Calculated properties

W2V3C5 (space group P-6m2) | r²SCAN | volume: 9.7 Å³ per atom
wurtzite-stannite CZTSe | r2SCAN0 | volume: 23.1 Å³ per atom; vs experimental value: Cu2ZnSnSe4 (I-42m): volume = 22.93 Å³/atom (diffraction)
GaSc$_{2}$ (space group I4/mmm) | SCAN | volume: 20.8 Å³ per atom
Sc5Ir (space group C2/m) | r²SCAN | volume: 22.2 Å³ per atom